First-principles data

At the PET-OMat-S (machine-learned potential) level, Cd8S5Se2Te (space group P3m1) shows a volume of 28.2 Å³/atom.

According to MACE-MPA-0 (machine-learned potential), Mn3CrCoGe3 (space group P6322) has a volume of 13.5 Å³/atom.

At the r2SCAN level, orthorhombic Ru2PtPdNi4 (space group No. 25) (-2% equibiaxial strain in (010)) shows a volume of 12.3 Å³/atom.

According to r2SCAN, cubic antiperovskite Ba3SnO (+2.4% equibiaxial strain in (110)) has a volume of 33.8 Å³/atom. When unstrained Ba3SnO (Pm-3m) is measured, the volume is 32.34 Å³/atom (diffraction).

At the MACE-MPA-0+D3(BJ) (machine-learned potential) level, monoclinic C5H12N2S (space group No. 14) (under 2 GPa) shows a volume of 8.7 Å³/atom. In experiments on C5H12N2S (P21/c) at ambient pressure, the volume is 9.82 Å³/atom (293 K, diffraction).

According to r2SCAN, KPF6 (space group R-3) has a volume of 13.0 Å³/atom. As measured, KPF6 (Pa-3) has a volume of 14.32 Å³/atom (diffraction).

At the MACE-MPA-0 (machine-learned potential) level, tetragonal MnFeNi6 (space group No. 123) (under 4 GPa) shows a volume of 11.1 Å³/atom.

At the CHGNet 0.3.0 (machine-learned potential) level, CrGeAl2 (space group I4/mmm) (at 10 GPa) shows a volume of 13.4 Å³/atom.

At the PET-OMat-S+D3(BJ) (machine-learned potential) level, tetragonal OsO4 (space group No. 121) (under 4 GPa) shows a volume of 13.7 Å³/atom. When OsO4 (C2) at ambient pressure is measured, the volume is 16.43 Å³/atom (diffraction).

At the PET-OMat-S (machine-learned potential) level, monoclinic Y2FeC2 (space group No. 12) (-3% equibiaxial strain in (001)) shows a volume of 14.9 Å³/atom.

According to PBEsol, rhombohedral In4AlN4Sb (space group No. 160) (+1% equibiaxial strain in (0001)) has a volume of 17.3 Å³/atom.

At the HSE06 level, rhombohedral Ag2CuAl4 (space group No. 160) (-2% equibiaxial strain in (0001)) shows a volume of 15.5 Å³/atom.

At the EAM (force field) level, monoclinic MoAu3Ni (space group No. 15) shows a volume of 16.0 Å³/atom.

According to MACE-MPA-0 (machine-learned potential), Cs2YInI6 (space group P4/mmm) has a volume of 51.7 Å³/atom.

At the PET-OMat-S (machine-learned potential) level, rhombohedral NbW2Mo3Co7 (space group No. 160) (-1.2% equibiaxial strain in (0001)) shows a volume of 12.7 Å³/atom.

According to HSE06, tetragonal CdSe (space group No. 136) (+4.5% equibiaxial strain in (100)) has a volume of 31.1 Å³/atom. Measurements on unstrained CdSe (P63mc) find a volume of 28.05 Å³/atom (diffraction).

According to r2SCANh, trigonal LiIrSe2 (space group No. 164) (under 4 GPa) has a volume of 17.1 Å³/atom.

At the HSE06 level, tetragonal Hf2MnIr2NiAl2 (space group No. 115) shows a volume of 14.8 Å³/atom.

According to r2SCAN, Mo6SnPb (space group Pm-3) (-1.5% biaxial strain in the (001) plane) has a volume of 16.5 Å³/atom.

According to SevenNet-0 (machine-learned potential), Ag2CuSiO4 (space group I-4) has a volume of 13.3 Å³/atom.

At the PBEsol level, tetragonal RaCr2Bi2 (space group No. 139) (under 2 GPa) shows a volume of 27.0 Å³/atom.

According to PET-OMat-S (machine-learned potential), tetragonal MgPd4Zn4 (space group No. 139) has a volume of 15.0 Å³/atom.

At the SevenNet-0 (machine-learned potential) level, Ti2TaNbCo12 (space group P4/mmm) shows a volume of 11.8 Å³/atom.

According to r2SCAN0, rhombohedral RbBr3 (space group No. 166) has a volume of 51.9 Å³/atom.